Simulation summary

* cubic Mn3Ge (manganese germanide) (Pm-3m), ↑↑↓: r²SCAN (remark: doubtful) volume 13.2 Å³ per atom
* monoclinic ordered Ge0.125Si0.875 (Cm), ε_biax = +0.8% in the (010) plane: PBEsol volume 20.7 Å³ per atom
* rhombohedral WS2: r²SCAN+rVV10 volume 18.1 Å³ per atom [measured: volume = 17.74 Å³/atom (diffraction)]
* monoclinic PdHF6 (C2/m), ε_biax = +1.5% in the (001) plane: r²SCAN+D3(BJ) (remark: doubtful) volume 11.8 Å³ per atom
* MnP-type PdGe (Pnma), 2.5 GPa: optPBE-vdW volume 16.5 Å³ per atom [measured: PdGe (Pnma) at ambient pressure: volume = 15.75 Å³/atom (diffraction)]
* Sc4ZrAg (P4/mmm): r²SCAN volume 23.1 Å³ per atom
* tetragonal Ag2Cu2O3 (silver copper oxide) (I41/amd), 9 GPa: PBEsol (remark: doubtful) volume 12.2 Å³ per atom [measured: Ag2Cu2O3 (I41/amd) at ambient pressure: volume = 13.22 Å³/atom (diffraction)]
* orthorhombic Cu2ZnGeTe4 (Ama2), uniaxial [010] strain of +1.5%: SG4 volume 26.6 Å³ per atom
* tetragonal Pd-Ni-Ag compound Pd9NiAg2 (P4/mmm): PET-OMat-S (machine-learned potential) volume 15.3 Å³ per atom
* ZrPt6Ag (P4/mmm), -1.2% biaxial strain in the (001) plane: r²SCAN volume 15.8 Å³ per atom
* Al3NbO7 (Pnma): HSE06 volume 12.8 Å³ per atom
* trigonal Y2O (yttrium oxide) (P-3m1): BLYP volume 21.4 Å³ per atom
* cubic Au-Cu-Ga compound Au2CuGa (Fm-3m): r²SCAN volume 15.4 Å³ per atom
* monoclinic ZnSiPBi (Cc): PBEsol+D3(BJ) volume 22.8 Å³ per atom
* orthorhombic Zr2TiPt4Si4 (zirconium titanium platinum silicide) (Immm), uniaxial [010] strain of +1.2%: r²SCAN volume 16.1 Å³ per atom
* monoclinic Pt3Se4Te2 (Cm): r²SCAN+D3(BJ) volume 21.9 Å³ per atom
* Sr4As2ClBr (P-1), at 1.5 GPa: PET-MAD-S 1.6 (machine-learned potential) volume 30.3 Å³ per atom
* monoclinic ordered LiSn1.5Ge0.5Te3 (C2/m): r²SCAN volume 28.1 Å³ per atom
* cubic V-Cr-Fe compound VCrFe4 (F-43m): r²SCAN (remark: doubtful) volume 12.9 Å³ per atom
* cubic Nb-Pd compound NbPd7 (Fm-3m), 3 GPa: SevenNet-l3i5 (machine-learned potential) volume 15.4 Å³ per atom
* NbAs2 (C2/m), +1.2% biaxial strain in the (001) plane: HSE06 volume 18.1 Å³ per atom [measured: unstrained NbAs2 (C2/m): volume = 18.01 Å³/atom (295 K, diffraction)]
* rhombohedral InB6As3Sb4 (R3m): MACE-MPA-0 (machine-learned potential) volume 18.8 Å³ per atom
* monoclinic K3NbO2SeS (Cm): HSE06 volume 29.1 Å³ per atom
* tetragonal ordered Mg0.5Cd0.5TlF3 (P4/mmm), 3 GPa: r²SCAN volume 14.9 Å³ per atom
* tetragonal Cu-Au-Li compound CuAuLi8 (I41/a), ε_biax = +1% in the (001) plane: LDA+SOC volume 14.7 Å³ per atom
* orthorhombic ordered Sn0.2Ge0.8Se (Immm), uniaxial [001] strain of +2%: PET-OMat-S (machine-learned potential) volume 24.0 Å³ per atom
* MgV2O2F8 (C2/m), -2% biaxial strain in the (001) plane: HSE06+D3 volume 14.0 Å³ per atom
* rhombohedral PdZrF6 (palladium zirconium fluoride) (R-3), 6 GPa: PET-MAD-S 1.6 (machine-learned potential) volume 12.8 Å³ per atom
* triclinic C20Br14N4 (P-1), 3 GPa: r²SCAN+D3(BJ) volume 16.6 Å³ per atom
* tetragonal MgAg2SiSe4 (I-42m): r²SCAN volume 25.1 Å³ per atom
* monoclinic BaSbAs2 (C2/m), 1 GPa: PBEsol volume 27.9 Å³ per atom
* 36H-SiC (P3m1), -0.5% biaxial strain in the (0001) plane: Vashishta (force field) volume 10.2 Å³ per atom [measured: unstrained SiC (P3m1): volume = 10.33 Å³/atom (diffraction)]